First-principles data

compound  space group  system  functional  computed E_gap [eV]  expt.
Mn2AlB2 MAB phase  -  +2.4% biaxial strain in the (100) plane  HSE06  0.00  unstrained Mn2AlB2 (Cmmm): band gap 0 eV (metallic, no gap)
ordered Sr0.5Ca0.5SO4  R-3, rhombohedral  -  HSE06  8.13  -
RbCl3  R-3m, rhombohedral  on the lattice of KCl3  GW (G0W0 from PBE)  5.73  -
ordered In0.125Al0.875As0.875P0.125  Cm, monoclinic  +3% biaxial strain in the (100) plane, other dimensions held  HSE06  2.03  -
Ba3MgTa2O9  P-3m1, trigonal  at 9 GPa  HSE06  4.97  -
TeAsBr  C2/m, monoclinic  on the lattice of TeAsI  rev-vdW-DF2  0.48  -
SbBr3  P-31m  -  HSEsol  2.69  -
Ge2Bi2S2Te3  R3m, rhombohedral  -1.6% biaxial strain in the (0001) plane  HSE06  0.63  -
Be3Zn4S5Se2  R3m, rhombohedral  +6.75% shear strain between [1-100] and [0001]  PBEsol  2.52  -
Cd7BeS6Se2  P3m1, trigonal  +1% biaxial strain in the (11-20) plane  LDA  0.36  -
VHfCN  R3m, rhombohedral  -  r²SCAN  0.00  -
InGa6N4As3  R3m  -0.5% biaxial strain in the (0001) plane  HSE06  0.00  -
ordered Sn0.25Ge0.75Se0.75Te0.25  Pm, monoclinic  +2.25% shear strain between [010] and [100]  LDA  0.27  -
AgLiWO4  I-4, tetragonal  on the lattice of NaLiWO4  HSE06  4.27  -
Pt3In  I4/mmm, tetragonal  +1.6% uniaxial strain along [110]  HSE03  0.00  unstrained Pt3In (Cu3Au type, Pm-3m): band gap 0 eV (a metal, no gap)
Ga4BP4Sb  R3m, rhombohedral  -  vdW-DF2  0.00  -